hexagonal Pd2Ge (space group P63/mmc); LDA; density of states within about 0.2 eV of the Fermi level 0.554 states/eV per atom
P (space group R-3m), started as C2/m; r2SCAN+D4; density of states within about 0.2 eV of the Fermi level 0.125 states/eV per atom; energy relative to the R-3m structure 0.00 meV/atom
L12 NbRu3 (space group Pm-3m); vdW-DF; density of states within about 0.2 eV of the Fermi level 1.137 states/eV per atom; mean Fermi velocity 4.782 10⁵ m/s
tetragonal Sr2CaPBi (space group P4/mmm); PET-OMAD-S (machine-learned potential); bulk modulus 35 GPa
cubic RuPtNiAl (space group F-43m); r²SCAN; calculated band gap 0.0 eV
AsNO2F6 (space group C2/m), at 1 GPa; MACE-MPA-0+D3(BJ) (machine-learned potential); volume 13 Å³/atom
orthorhombic C2H6Cl5TaSe (space group Cmc21); LDA; calculated band gap 2.1 eV
orthorhombic CdPbAs2 (space group Ama2); MACE-MPA-0 (machine-learned potential); formation energy 0.0 eV/atom
tetragonal ordered Ta0.5Nb0.5Zn3 (space group P4/mmm); r²SCAN; volume 15 Å³/atom
orthorhombic Al5GaP5As (space group Pmm2); HSE06; electron effective mass 0.31 m_e
rhombohedral Al6Si5 (space group R-3c), at 5 gigapascals; r²SCAN; electron effective mass 0.23 m_e
WCo3Ni4 (space group I4/mmm); r²SCAN; density of states within about 0.2 eV of the Fermi level 0.876 states/eV per atom; spin polarisation near the Fermi level -41.09 %; largest spin moment on one atom 2.007 μB
cubic NbS2 (space group Pa-3); optPBE-vdW; transverse speed of sound in a polycrystal 2.734 km/s; elastic Debye temperature 343.0 K [experimental value: NbS2 (2H, P63/mmc): Debye temperature 259 K (calorimetric, heat capacity)]
monoclinic Cs4HClBr2 (space group P2/m); PET-OMAD-S (machine-learned potential) (remark: without LO-TO splitting); highest zone-center phonon 456 cm-1
cubic LaCu5 (space group F-43m); SevenNet-0 (machine-learned potential); longitudinal speed of sound in a polycrystal 3.647 km/s; transverse speed of sound in a polycrystal 1.072 km/s; elastic Debye temperature 145.7 K [experimental value: LaCu5 (Haucke compound, P6/mmm): Debye temperature 258.9 K (polycrystal, calorimetric, low-temperature calorimetry)]
FeIr4Zn2Sn (space group P4/mmm); HSE06 (remark: doubtful: it includes the strain energy of another functional's geometry); formation energy -0.4 eV/atom
Fe2Si (space group P-62m); TM; density of states within about 0.2 eV of the Fermi level 0.514 states/eV per atom; spin polarisation near the Fermi level -48.54 %; largest spin moment on one atom 2.249 μB
triclinic C8H5ClAs4 (space group P-1); r2SCAN+D3(BJ) (remark: doubtful); electron effective mass 1.98 m_e
trigonal Ti3SeTe5 (space group P3m1), same cell size and shape as Zr3SeTe5; HSE06+D3(BJ); calculated band gap 0.0 eV
hexagonal NbW3S4Se4 (space group P-6m2), (0001) in-plane biaxial strain of -3%, no out-of-plane cell relaxation; HSE06+D3(BJ); density of states within about 0.4 eV of the Fermi level 0.198 states/eV per atom
Zr4FeIr3 (space group I4/mmm); rev-vdW-DF2; density of states within about 0.2 eV of the Fermi level 0.752 states/eV per atom; spin polarisation near the Fermi level 18.08 %; largest spin moment on one atom 1.596 μB
tetragonal YPdAl5 (space group P4/mmm), uniaxial [100] strain of -0.5%; rVV10; density of states within about 0.2 eV of the Fermi level 0.321 states/eV per atom; energy relative to the unstrained cell 0.236 meV/atom; uniaxial stress, positive in tension -0.788 GPa
monoclinic Mn5B2 (space group C2/c); r²SCAN (remark: doubtful); magnetic moment 0.1 μB/atom
trigonal LaIrSbO6 (space group P312), (0001)-plane biaxial strain: -1.5%; MACE-MPA-0 (machine-learned potential); volume 14 Å³/atom
monoclinic Na4NiO4 (space group C2/m); r²SCAN; mean distance from the Na site to its first shell of neighbours 2.381 Å
tetragonal Ni4Ag5 (space group I4/mmm); MACE-MPA-0 (machine-learned potential); formation energy 0.2 eV/atom
tetragonal Cd4S2SeTe (space group P-4m2); PBEsol; lowest optical phonon at the zone centre (negative if imaginary) 32.32 cm⁻¹
K2NiF4-type Ca2SiO4 (space group I4/mmm), at 16 GPa; PET-OMat-S+D3(BJ) (machine-learned potential); volume 10 Å³/atom [experimental value: Ca2SiO4 (P21/c) at ambient pressure: volume 12.24 Å³/atom (diffraction)]
Ta4Ge3P (space group R-3m); r²SCAN; formation energy -0.1 eV/atom
monoclinic MoPdS4 (space group P21/c); mBEEF; volume 17 Å³/atom
Al2PAs (space group P4/mmm); rVV10; density of states within about 0.2 eV of the Fermi level 0.362 states/eV per atom; mean Fermi velocity 5.433 10⁵ m/s
trigonal Co6NiTa2V2 (space group P3m1), (0001)-plane biaxial strain: -3%; r2SCAN+rVV10; density of states within about 0.4 eV of the Fermi level 0.762 states/eV per atom; energy relative to the unstrained cell 36.03 meV/atom; mean in-plane stress, positive in tension -16.25 GPa